Calculated properties

beta-manganese(II) pyrovanadate [C2/m], -2.4% biaxial (001) strain at constant perpendicular cell length by HSE06 => calculated band gap 2.28 eV [lab value: unstrained Mn2V2O7 (beta, monoclinic thortveitite-like, C2/m): band gap = 1.75 eV (powder, UV-vis diffuse reflectance)]
HgSnBi$_{2}$ [Fm$\bar{3}$m], using the CdSnBi$_{2}$ cell parameters by r²SCAN => density of states within about 0.2 eV of the Fermi level 0.636 states/eV per atom, mean Fermi velocity 8.603 10⁵ m/s
Ta$_{2}$W$_{3}$Nb$_{2}$ [R$\bar{3}$m] by HSE06 => bulk modulus 246 GPa
Zn5In2O8 [I-4m2] by GAM => hole mass (harmonic mean over directions) 0.672 m_e
HfMnRhCo [F$\bar{4}$3m] by PBEsol => density of states within about 0.2 eV of the Fermi level 0.531 states/eV per atom, mean Fermi velocity 3.112 10⁵ m/s, spin polarisation near the Fermi level 3.40 %, shear modulus (Hill average) 60.18 GPa, Young's modulus (Hill average) 162.9 GPa, elastic constant C11 228.3 GPa
LaFe4Al8 [I4/mmm], spins alternating (110) planes by r²SCAN => density of states within about 0.4 eV of the Fermi level 0.547 states/eV per atom, largest spin moment on one atom 2.159 μB, energy relative to the ferromagnetic start 6.06 meV per Fe atom
RbIn$_{2}$TiCl$_{6}$ [R3], (0001) biaxial strain, ε = +1.5% by MACE-MPA-0 (machine-learned potential) => volume 33.1 Å³ per atom
TaTi$_{2}$C [Cmmm] by WC (remark: doubtful: it includes the strain energy of another functional's geometry) => energy of formation -0.44 eV per atom
Mg$_{2}$Zn$_{3}$Se$_{5}$ [Imm2] by GW (G0W0 from r2SCAN) => calculated band gap 3.14 eV
NaInHfF$_{6}$ [P312], (10$\bar{1}$0) biaxial strain, ε = +2% by AK13 => hole mass (harmonic mean over directions) 2.319 m_e
Ta$_{3}$Co$_{4}$Ge$_{2}$Si$_{2}$ [Immm], using the Zr$_{3}$Co$_{4}$Ge$_{2}$Si$_{2}$ cell parameters by HISS => calculated band gap 0.00 eV
Hg$_{3}$STe$_{2}$ [Imm2] by PET-OMat-S (machine-learned potential) => volume 33.3 Å³ per atom
Sn$_{2}$Zn$_{3}$Se$_{2}$Te$_{3}$ [Imm2] by HSEsol => calculated band gap 0.00 eV
Y$_{2}$Zn$_{2}$In [P4/mbm] by PBEsol => energy of formation -0.47 eV per atom
silver iron disulfide [P6$_{3}$/mmc] by PBEsol => reflectance at 589 nm 40.31 %, refractive index at 589 nm 3.347, extinction coefficient at 589 nm 1.880, refractive index at 193 nm 1.403, extinction coefficient at 193 nm 1.291
AlSBr [C2/m] by HSE06+D3 => volume 27.7 Å³ per atom
TiIrCuAl5 [P3m1] by TM => density of states within about 0.2 eV of the Fermi level 0.423 states/eV per atom
tetragonal strontium tin oxide [I4/mcm], -3.6% [110] uniaxial strain by HSE06 => calculated band gap 3.79 eV [lab value: unstrained SrSnO3 (perovskite, Pnma): optical gap = 4.06 eV]
Y$_{8}$AsP$_{3}$Sb$_{4}$ [I4/mmm] by SCAN+rVV10 (remark: doubtful: it includes the strain energy of another functional's geometry) => energy of formation -1.48 eV per atom
TaCu$_{5}$ [C2/m] by r2SCAN+rVV10 => volume 12.5 Å³ per atom
CoPt$_{4}$Ni$_{3}$ [I4/mmm] by SevenNet-0 (machine-learned potential) => elastic constant C44 101.5 GPa, Poisson's ratio (Hill average) 0.356, longitudinal speed of sound in a polycrystal 4.635 km/s, transverse speed of sound in a polycrystal 2.190 km/s, elastic Debye temperature 309.1 K
ZrTiTe$_{6}$ [P$\bar{1}$] by LDA => density of states within about 0.4 eV of the Fermi level 0.371 states/eV per atom
Mo$_{3}$Rh$_{4}$Co [Cmm2] by r²SCAN => bulk modulus 272 GPa
bilayer Ruddlesden–Popper La$_{3}$Co$_{2}$O$_{7}$ by MACE-MPA-0 (machine-learned potential) => elastic constant C44 60.95 GPa, Poisson's ratio (Hill average) 0.320, longitudinal speed of sound in a polycrystal 5.409 km/s, transverse speed of sound in a polycrystal 2.786 km/s, elastic Debye temperature 396.3 K
Co4PdPt [Cm] by PBEsol => density of states within about 0.2 eV of the Fermi level 1.004 states/eV per atom, spin polarisation near the Fermi level -70.31 %, largest spin moment on one atom 1.841 μB
Ni$_{6}$Pd$_{2}$Sn$_{3}$Sb [Pmm2], +0.5% [001] uniaxial strain by optB88-vdW => density of states within about 0.4 eV of the Fermi level 0.660 states/eV per atom
Zr$_{2}$PbP [P6$_{3}$/mmc], (10$\bar{1}$0) biaxial strain, ε = -1.5% by PBEsol (remark: doubtful: the average over energy may be far from the value at the Fermi level itself, and can even change the other way) => density of states within about 0.2 eV of the Fermi level 0.682 states/eV per atom
MgNiO$_{2}$ [Pmmm] by PBEsol => largest spin moment on one atom 1.241 μB
TaCu [R$\bar{3}$m] by HSE12s (remark: doubtful: it includes the strain energy of another functional's geometry) => energy relative to the CsCl type structure 91.18 meV/atom
cobalt trichloride [C2/m] by HSE06 => calculated smallest direct gap 3.205 eV, median energy of the optical transitions 6.205 eV
Mg$_{2}$HfTiN$_{4}$ [P$\bar{1}$], P$\bar{1}$ site ordering by r2SCAN+rVV10 (remark: doubtful: it includes the strain energy of another functional's geometry) => energy relative to the P2/m order -3.917 meV/atom
BaSrCl$_{4}$ [P4/mmm], (110) biaxial strain, ε = +1.6% by LDA => mean electron mass 0.39 electron masses